How well do first-principles methods describe CrB-type HfAl (Cmcm)?

Melting point: calculated: r2SCAN meta-GGA 1854 K | expt.: 2073 K (congruent melting point from the assessed Al-Hf phase diagram)
Formation energy: calculated: DFT (PBEsol) -0.402 eV/atom; PET-OMat-S (machine-learned potential) -0.392 eV/atom; r2SCAN meta-GGA -0.454 eV/atom; r²SCAN+rVV10 -0.451 eV/atom; BEEF-vdW -0.403 eV/atom; the RPA on formation and cohesion (on r²SCAN's orbitals) -0.39 eV/atom; DFT (PBE) -0.418 eV/atom | expt.: -79.79 kJ/mol, or -0.4135 eV/atom (formation enthalpy, direct synthesis calorimetry)
Density: calculated: r2SCAN meta-GGA 9.09 g/cm³; DFT (PBEsol) 9.22 g/cm³; r²SCAN+rVV10 9.15 g/cm³; BEEF-vdW 8.99 g/cm³ | expt.: 8.97 g/cm³ (Bf type, powder, directly measured density)